DFT results

## scheelite-type LuVO4, uniaxial [100] strain of +1.6%
PET-OMat-S (machine-learned potential) results
atomic volume: 11.6 Å³ per atom
measured: unstrained LuVO4 (I41/amd): volume 12.80 Å³/atom (298 K, diffraction)

## Fe4IrAl5 (space group #123), under biaxial strain of -1.6% in the (001) plane
DFT-PBEsol results
N(E) within ~0.2 eV of EF: 0.899 states/eV per atom
spin polarization around the Fermi energy: -67.31 %
maximum site-projected spin moment: 0.752 μ_B
ΔE vs. the undeformed cell: 6.307 meV per atom
mean biaxial stress (tension positive): -5.456 GPa

## C4H12CuN2O4 (space group P21/c), at 0.5 GPa
DD-r2SCANH results
calculated electronic band gap: 7.03 eV

## YNbSe4 (space group C2/c), +2.25% biaxial strain in the (100) plane
DFT-r2SCAN results
lattice constant a: 8.144 Å
unit-cell edge length b: 14.47 Å
c-axis lattice parameter: 6.584 Å
crystallographic density Dx: 5.386 g/cm3
⟨dNN⟩: 2.584 Å
minimum distance from Se to its nearest neighbors: 2.451 Å

## In (space group #139)
SCAN results
reflectivity R(λ = 589 nm): 88.65 %
refractive index at 589 nm: 1.204
k (589 nm): 6.131
refractive index at 193 nm: 0.131
k (193 nm): 1.851
measured: refractive index 1.39 (at 700 nm)

## Te3As4 (space group #166), uniaxial [0001] strain of -1.5%
BEEF-vdW results
calculated electronic band gap: 0.00 eV

## GePb5C5Sn (space group Pmm2)
DFT-PBEsol results
reflectivity R(λ = 589 nm): 38.64 %
k (589 nm): 1.648
refractive index at 193 nm: 1.524
k (193 nm): 2.268

## Ti3Sn (space group #59), uniaxial [001] strain of +1%
DFT-r2SCAN results
largest Sn–ligand distance in the first coordination shell: 3.093 Å
mean ε_trans: -0.256 %

## Sc2TaCo2 (space group #65)
DFT-PBEsol results
N(E) within ~0.2 eV of EF: 1.165 states/eV per atom

## MnPdS2 (space group R-3m)
DFT-HSE06 results
magnetic moment: 0.75 μB per atom

## Cs3ReO4 (space group #121)
rSCAN results
directional harmonic mean hole mass ⟨1/mh*⟩⁻¹: 3.698 m₀

## Hf2GeSiO8 (space group #10)
DFT-HSE06 results
calculated electronic band gap: 3.51 eV